Simulation summary

1. CoRe4Si (I422): r²SCAN total magnetic moment per atom 0.0 μB per atom
2. Sn2AuPdLa (P4/nmm): r²SCAN ΔHf -0.8 eV/atom
3. ZnAu2Mn (Fm-3m): PBE maximum atomic magnetic moment μ_max 3.90 μ_B, saturation magnetization 0.73 T, abs(P(EF)) 30 %, ferromagnetic stabilization energy relative to the lowest competing magnetic order 28 meV per magnetic atom; vs measured: ZnAu2Mn (B2, Pm-3m): saturation moment per atom 1.15 μB
4. KTl2ScF6 (R-3): r²SCAN ΔHf -3.1 eV/atom
5. ScTiCrB6 (Pmma): PBE ΔHf -0.8 eV/atom
6. Rh5K3Te10 (C2/m): r²SCAN ΔHf -0.6 eV/atom
7. MnKTe2 (I-4m2): r²SCAN ρ 4.31 g/cm³, E_compound − E_competing phases 127 meV/atom, atomisation energy per atom 2.90 eV/atom, density of states at the Fermi energy 0.38 per eV per atom
8. MnCr2O4 (Fd-3m), u: 8.0, double counting: following, kelvin: 600: PBEsol+DMFT at 600 K with U = 8 eV, paramagnetic gap in the paramagnetic DMFT spectral function 3.5 eV, maximum persistent local magnetic moment along one axis in the paramagnetic state (DMFT) 4.8 μ_B, largest instantaneous local magnetic moment along one axis from DMFT 4.85 μ_B; vs measured: MnCr2O4 (Fd-3m): band gap 2.5 eV (single crystal, 10 K, optical conductivity onset from reflectivity)